According to MACE-MPA-0 (machine-learned potential), CeLaZn4 [Imm2] (+0.75% biaxial strain in the (001) plane) has a volume of 22.1 Å³ per atom.

According to PBEsol, SrBiO2I [No. 63] (-0.5% biaxial strain in the (010) plane) has a volume of 22.4 Å³ per atom. Experiment gives unstrained SrBiO2I (Cmcm) a volume of 22.80 Å³/atom (diffraction).

According to LDA, PtNiGeSi [P21] (-0.75% uniaxial strain along [100]) has a volume of 13.6 Å³ per atom.

According to PET-OMat-S (machine-learned potential), Hf2CoNiSi2 [No. 160] has a volume of 16.1 Å³ per atom.

At the r2SCAN level, Lu2PdGa8 [No. 123] shows a volume of 17.9 Å³ per atom.

At the PET-OMat-S (machine-learned potential) level, Ag2HgI4 [I-4] (-1.2% biaxial strain in the (001) plane) shows a volume of 39.7 Å³ per atom. Experimentally, unstrained Ag2HgI4 (I-4) has a volume of 36.01 Å³/atom (diffraction).

At the PET-MAD-S 1.6 (machine-learned potential) level, Ga3Al4PAs6 [Cm] shows a volume of 22.5 Å³ per atom.

According to r2SCAN, Sc4InN5 [No. 166] (+1.5% uniaxial strain along [11-20]) has a volume of 11.8 Å³ per atom.

At the PBEsol level, MoSO4 [No. 65] shows a volume of 10.5 Å³ per atom.

At the rVV10 level, Ti2TaNbN4 [No. 25] shows a volume of 10.4 Å³ per atom.

At the r2SCAN level, KAlRu2O6 [No. 44] (-1% biaxial strain in the (001) plane) shows a volume of 10.7 Å³ per atom.

According to PET-OMAD-S (machine-learned potential), LiMg14SbO16 [No. 123] (+0.75% biaxial strain in the (110) plane) has a volume of 10.0 Å³ per atom.

At the rev-vdW-DF2 level, InGaN2 [P-4m2] shows a volume of 13.9 Å³ per atom.

According to PBEsol, AuAg9In2 [No. 123] (+2.4% biaxial strain in the (100) plane) has a volume of 17.6 Å³ per atom.

According to LDA, TiSn3O6 [No. 123] has a volume of 12.3 Å³ per atom.

At the PBE level, W3MoFe8 [P3m1] (+2% biaxial strain in the (10-10) plane) (remark: doubtful) shows a volume of 12.5 Å³ per atom.

According to PBEsol, InAl2As3 [P3m1] (-2% biaxial strain in the (0001) plane) has a volume of 23.9 Å³ per atom.

According to LDA, PbAlS2F [No. 123] has a volume of 16.7 Å³ per atom.

According to LDA, Al4Te2SeS [No. 156] has a volume of 25.8 Å³ per atom.

According to PET-MAD-S 1.6 (machine-learned potential), TaWSi4 [No. 65] has a volume of 13.8 Å³ per atom.

At the GFN1-xTB (tight binding) level, W4S3Se4Te [No. 8] (-0.8% uniaxial strain along [010]) shows a volume of 18.1 Å³ per atom.

At the r2SCAN level, SnSi3Ge4 [No. 215] shows a volume of 23.1 Å³ per atom.

At the SevenNet-0 (machine-learned potential) level, ZrW3TiC5 [No. 160] shows a volume of 11.0 Å³ per atom.

At the PET-OMat-S+D3(BJ) (machine-learned potential) level, WMoS2Se2 [No. 6] (-1.5% biaxial strain in the (001) plane) shows a volume of 18.3 Å³ per atom.

At the WC level, orthorhombic Ca2Si (-3% uniaxial strain along [010]) shows a volume of 26.6 Å³ per atom.

According to MACE-MPA-0 (machine-learned potential), Mg6SnO7 [No. 166] has a volume of 10.6 Å³ per atom.

At the BLYP level, TiNiGe [No. 62] (-1.2% biaxial strain in the (010) plane) shows a volume of 14.5 Å³ per atom.

At the EAM (force field) level, AlW2Mo3 [No. 6] (+2% biaxial strain in the (100) plane) shows a volume of 16.6 Å³ per atom.

According to PBEsol, ZrTi2CoSi4 [No. 25] has a volume of 14.5 Å³ per atom.

According to PBEsol, Sn3GeO8 [No. 47] (-1% biaxial strain in the (001) plane) has a volume of 11.4 Å³ per atom.

According to r²SCAN+D3(BJ), TiSn2SSe5 [No. 156] (-1.5% uniaxial strain along [11-20]) has a volume of 24.2 Å³ per atom.

According to PBE, PbMgSSe [No. 160] has a volume of 28.2 Å³ per atom.